DFT results

Calculations on Sr$_2$TiO$_4$ (Fmmm) ((110) biaxial strain ε$_∥$ = -2%, ordered-cell indexing) with PBE yield a theoretical largest gap near E$_F$ of 1.948 eV and a theoretical energy gap between occupied and unoccupied states of 1.948 eV. In experiments on unstrained Sr2TiO4 (Ruddlesden-Popper n=1 layered perovskite, tetragonal, I4/mmm), the band gap is 3.33 eV (powder, UV-Vis diffuse reflectance). With HSEsol, we obtain for Nb substituting for Ti in Ba4Ti2PtO10 (Cmce) (1 in 4) (remark: doubtful) a theoretical largest gap near E$_F$ of 1.922 eV. Calculations on YSi$_2$NbO$_8$ (I$\bar{4}$) with HSE06@PBE yield a theoretical largest gap near E$_F$ of 4.802 eV and a theoretical energy gap between occupied and unoccupied states of 4.802 eV. Calculations on Pb substituting for Sb in Li3SbS3 (R-3) (1 in 4) with PBEsol yield a theoretical largest gap near E$_F$ of 1.898 eV and a theoretical energy gap between occupied and unoccupied states of 0.000 eV. With HSE06@PBE, we obtain for an O$_\text{i}$ (q = 0) center in rock-salt ZnO (Fm$\bar{3}$m) (periodic cell with 32 atoms) a theoretical largest gap near E$_F$ of 2.640 eV and a theoretical energy gap between occupied and unoccupied states of 2.640 eV. In the lab, undoped ZnO (P63mc) shows a band gap of 3.37 eV (300 K). Calculations on an Al$_\text{Ge}$ center in a sheet of SnGeSSe$_3$ (25% Al doping) with WC yield a theoretical largest gap near E$_F$ of 0.288 eV and a theoretical energy gap between occupied and unoccupied states of 0.000 eV. Calculations on an O$_\text{i}$ (q = 0) center in GeSiO$_4$ (P2$_1$) (periodic cell with 24 atoms) with HSE06@PBE yield a theoretical largest gap near E$_F$ of 5.444 eV and a theoretical energy gap between occupied and unoccupied states of 5.444 eV. Calculations on Mn substituting for Cu in chalcopyrite CuGaSe2 (I-42d) (under -1.6% of biaxial strain in the (001) plane, 1 in 8) with HSEsol (remark: doubtful: the moment doesn't fit the electron count, so bands are partly filled on this k-mesh) yield a theoretical largest gap near E$_F$ of 1.081 eV, a theoretical energy gap between occupied and unoccupied states of 0.000 eV, a total magnetization of the cell of 4.25 μ_B and a maximum local spin moment of 4.191 μ_B. When undoped CuGaSe2 (chalcopyrite, I-42d) is measured, the band gap is 1.67 eV (direct). With RPBE, we obtain for a Va$_\text{As}$ (q = 0) center in InGaPAs (I2$_1$2$_1$2$_1$) (periodic cell with 32 atoms) a theoretical largest gap near E$_F$ of 0.430 eV and a theoretical energy gap between occupied and unoccupied states of 0.000 eV. With PBE, we obtain for Cu substituting for Zn (next to 4 S) in Cd3Zn3S4Se2 (P3m1) (1 in 9) (remark: doubtful: the moment doesn't fit the electron count, so bands are partly filled on this k-mesh) a theoretical largest gap near E$_F$ of 0.793 eV and a theoretical energy gap between occupied and unoccupied states of 0.000 eV. Calculations on a vanadium atom occupying a Mo lattice site (next to 3 Se and 3 Te) in Mo$_2$Se$_3$Te (Pmn2$_1$) (1 in every 8 substituted) with PBE+D3(BJ) (remark: doubtful: the moment doesn't fit the electron count, so bands are partly filled on this k-mesh) yield a theoretical largest gap near E$_F$ of 0.568 eV and a theoretical energy gap between occupied and unoccupied states of 0.000 eV. In the lab, Mo2Se3Te (alloy, P63/mmc) shows an optical gap of 1.42 eV (1 layer, photoluminescence peak). Calculations on a neutral Te vacancy (next to 3 Sb) in ScGe2SbTe5 (P3m1) (36-atom cell) with r2SCAN+rVV10 yield a theoretical largest gap near E$_F$ of 0.335 eV and a theoretical energy gap between occupied and unoccupied states of 0.000 eV. Calculations on a Va$_\text{S}$ (q = 0) center in Zn$_2$SSe (P$\bar{4}$m2) (periodic cell with 32 atoms) with PBEsol yield a theoretical largest gap near E$_F$ of 1.911 eV and a theoretical energy gap between occupied and unoccupied states of 1.911 eV. With HSE06, we obtain for a C$_\text{N}$ center (site 3 of 3) in Ga$_5$AlN$_6$ (P31m) (5.56% C doping) a theoretical largest gap near E$_F$ of 2.762 eV, a theoretical energy gap between occupied and unoccupied states of 0.000 eV, a total magnetization of the cell of 1 μ_B and a maximum local spin moment of 0.253 μ_B. Calculations on a Sb$_\text{As}$ center (site 6 of 6) in InAl$_3$PAs$_3$ (Cm) (1 in every 18 substituted) with HSE06@PBE yield a theoretical largest gap near E$_F$ of 1.590 eV and a theoretical energy gap between occupied and unoccupied states of 1.590 eV. With PBE0@PBE, we obtain for calcite-type ZnCO$_3$ a theoretical largest gap near E$_F$ of 6.697 eV and a theoretical energy gap between occupied and unoccupied states of 6.697 eV. With r2SCANh, we obtain for a F$_\text{O}$ center in NaNbO$_3$ (R3c) (1 in every 18 substituted) a theoretical largest gap near E$_F$ of 2.683 eV, a theoretical energy gap between occupied and unoccupied states of 0.000 eV and a maximum local spin moment of 0.152 μ_B. As measured, undoped NaNbO3 (perovskite, Pbcm) has a band gap of 3.3 eV. Calculations on Sb substituting for S (site 1 of 4) in WMo3S8 (Pmm2) (1 in 16) with LDA (remark: doubtful: the moment doesn't fit the electron count, so bands are partly filled on this k-mesh) yield a theoretical largest gap near E$_F$ of 0.688 eV and a theoretical energy gap between occupied and unoccupied states of 0.000 eV. With PBE0@PBE, we obtain for an Al$_\text{Ga}$ center (4-fold site) in Ga$_4$SnO$_8$ (C2/m) (1 in every 8 substituted) a theoretical largest gap near E$_F$ of 4.861 eV and a theoretical energy gap between occupied and unoccupied states of 4.861 eV. Calculations on a S$_\text{F}$ center in Cs$_2$NaYF$_6$ (Fm$\bar{3}$m) (8.33% S doping) with PBEsol yield a theoretical largest gap near E$_F$ of 3.823 eV and a theoretical energy gap between occupied and unoccupied states of 0.246 eV. With optB88-vdW, we obtain for PbSnO3 (Cmcm) a theoretical largest gap near E$_F$ of 2.062 eV and a theoretical energy gap between occupied and unoccupied states of 2.062 eV. When PbSnO3 (Fd-3m) is measured, the band gap is 2.8 eV (powder, UV-vis diffuse reflectance). With RPBE, we obtain for an Al$_\text{In}$ (q = 0) center in InAlN$_2$ (Pmn2$_1$) (periodic cell with 32 atoms) a theoretical largest gap near E$_F$ of 1.233 eV and a theoretical energy gap between occupied and unoccupied states of 1.233 eV. In the lab, Al0.5In0.5N (alloy, wurtzite, P63mc) shows an optical gap of 2.56 eV (film, sputtered on sapphire, degenerate n-type 10^20-10^21 cm-3, Burstein-Moss shifted). Calculations on Al substituting for Mg in MgZn2O3 (I-4m2) (under -2.4% of biaxial strain in the (001) plane, 1 in 5) with PBE+rVV10L yield a theoretical largest gap near E$_F$ of 1.288 eV and a theoretical energy gap between occupied and unoccupied states of 0.000 eV. As measured, MgZn2O3 (alloy, P63mc) has a band gap of 3.99 eV (film, optical transmission). With PBEsol, we obtain for MgHgZnTe3 (Imm2) a theoretical largest gap near E$_F$ of 0.667 eV and a theoretical energy gap between occupied and unoccupied states of 0.667 eV. With PBE, we obtain for a Sn$_\text{Ge}$ center (site 2 of 9) in Si$_3$Ge$_9$N$_{16}$ (P1) (1 in every 9 substituted) a theoretical largest gap near E$_F$ of 2.420 eV and a theoretical energy gap between occupied and unoccupied states of 2.420 eV. With LDA, we obtain for a P$_\text{Se}$ center (site 1 of 4) in Pb$_3$Sn$_2$SSe$_4$ (R3m) (8.33% P doping) a theoretical largest gap near E$_F$ of 0.286 eV and a theoretical energy gap between occupied and unoccupied states of 0.000 eV. Calculations on a Va$_\text{C}$ (q = 0) center (site 4 of 6) in HfSiC$_2$ (P3m1) (periodic cell with 36 atoms) with PBEsol yield a theoretical largest gap near E$_F$ of 0.527 eV and a theoretical energy gap between occupied and unoccupied states of 0.000 eV. With PBE, we obtain for InAl$_3$N$_4$ (P3m1) a theoretical largest gap near E$_F$ of 1.426 eV and a theoretical energy gap between occupied and unoccupied states of 1.426 eV. With r2SCAN, we obtain for a Ga$_\text{Zn}$ center in Zn$_4$SeS$_3$ (P$\bar{4}$3m) (1 in every 16 substituted) a theoretical largest gap near E$_F$ of 1.700 eV and a theoretical energy gap between occupied and unoccupied states of 0.000 eV. With WC, we obtain for a Va$_\text{Sb}$ (q = 0) center (site 2 of 2) in Al$_4$PAsSb$_2$ (P1) (periodic cell with 32 atoms) (remark: doubtful) a theoretical largest gap near E$_F$ of 0.455 eV. Calculations on zinc-blende ZnS (F-43m) with HSE06@PBE yield a theoretical largest gap near E$_F$ of 3.140 eV and a theoretical energy gap between occupied and unoccupied states of 3.140 eV. When ZnS (F-43m) is measured, the band gap is 3.6 eV (sphalerite). Calculations on WMoSeTe$_3$ (P3m1) with PBEsol yield a theoretical largest gap near E$_F$ of 0.612 eV and a theoretical energy gap between occupied and unoccupied states of 0.612 eV.